Calculated properties

formula, symmetry, case, theory, remark, result, measured
rock-salt LaS, -, (001)-plane biaxial strain: -1%, DFT-PBEsol, -, resistivity from phonons at 300 K (in the basal plane) 13.22 μΩ cm; resistivity from phonons at 300 K (along c) 14.40 μΩ cm; electron-phonon coupling constant λ 0.360; electrons' mean free path at 300 K 8.454 nm, "unstrained LaS (Fm-3m): resistivity 25 μΩ cm (295 K); unstrained LaS (cubic, Fm-3m): resistivity 25 μΩ cm"
MoRu5, P-6m2, -, DFT-PBEsol, -, resistivity from phonons at 300 K (in the basal plane) 11.57 μΩ cm; resistivity from phonons at 300 K (along c) 14.97 μΩ cm; electron-phonon coupling constant λ 0.600; electrons' mean free path at 300 K 5.619 nm, -
AlB2-type HfB2, P6/mmm, -, DFT-r2SCAN, -, resistivity from phonons at 300 K (in the basal plane) 4.752 μΩ cm; resistivity from phonons at 300 K (along c) 5.761 μΩ cm; electron-phonon coupling constant λ 0.137; electrons' mean free path at 300 K 45.80 nm, "resistivity 11 μΩ cm, resistivity 10 μΩ cm"
ScCu₂, I4/mmm, -, DFT-PBEsol, -, resistivity from phonons at 300 K (in the basal plane) 11.25 μΩ cm; resistivity from phonons at 300 K (along c) 13.79 μΩ cm; electron-phonon coupling constant λ 0.210; electrons' mean free path at 300 K 12.07 nm, -
Zr2Ni, I4/mcm, -, DFT-PBEsol, -, resistivity from phonons at 300 K (in the basal plane) 62.99 μΩ cm; resistivity from phonons at 300 K (along c) 72.26 μΩ cm; electron-phonon coupling constant λ 0.727; electrons' mean free path at 300 K 2.306 nm, -
TiTaC₂, P4/mmm, cell parameters taken from ZrTaC₂, DFT-PBEsol, -, resistivity from phonons at 300 K (in the basal plane) 26.82 μΩ cm; resistivity from phonons at 300 K (along c) 23.94 μΩ cm; electron-phonon coupling constant λ 0.670; electrons' mean free path at 300 K 4.017 nm, -
V, Im-3m, +0.5% biaxial strain in the (001) plane, DFT-PBEsol, -, resistivity from phonons at 300 K (in the basal plane) 24.33 μΩ cm; resistivity from phonons at 300 K (along c) 24.01 μΩ cm; electrons' mean free path at 300 K 1.598 nm, "unstrained V (Im-3m): resistivity 19.7 μΩ cm (polycrystal, 293 K, handbook value), resistivity 19.9 μΩ cm (293 K)"
TaWMoP₃, P6̄, -, DFT-r2SCAN, -, resistivity from phonons at 300 K (in the basal plane) 23.43 μΩ cm; resistivity from phonons at 300 K (along c) 16.54 μΩ cm; electron-phonon coupling constant λ 0.237; electrons' mean free path at 300 K 11.32 nm, -
NbMoN, P3m1, -, DFT-r2SCAN, -, resistivity from phonons at 300 K (in the basal plane) 44.62 μΩ cm; resistivity from phonons at 300 K (along c) 31.73 μΩ cm; electron-phonon coupling constant λ 1.573; electrons' mean free path at 300 K 1.792 nm, -
V₂C, P3̄m1, -, DFT-PBEsol, -, resistivity from phonons at 300 K (in the basal plane) 28.96 μΩ cm; resistivity from phonons at 300 K (along c) 26.43 μΩ cm; electron-phonon coupling constant λ 0.159; electrons' mean free path at 300 K 9.407 nm, -
hexagonal NbB₂, -, -, DFT-PBEsol, doubtful, resistivity from phonons at 300 K (in the basal plane) 8.634 μΩ cm; resistivity from phonons at 300 K (along c) 8.391 μΩ cm; electron-phonon coupling constant λ 0.686, "resistivity 32 μΩ cm (300 K), electron–phonon coupling constant 0.36 (polycrystal, by McMillan's formula, McMillan formula from calorimetric Tc and Debye temperature)"
bcc Li, -, (001)-plane biaxial strain: -0.8%, DFT-PBEsol, -, resistivity from phonons at 300 K (in the basal plane) 11.21 μΩ cm; resistivity from phonons at 300 K (along c) 10.77 μΩ cm; electron-phonon coupling constant λ 0.456; electrons' mean free path at 300 K 11.44 nm, "unstrained Li (bcc, Im-3m): resistivity 9.32 μΩ cm (295 K, residual resistivity subtracted), resistivity 8.55 μΩ cm (273 K); unstrained Li (phase not stated): electron–phonon coupling constant 0.4 (recommended thermodynamic lambda)"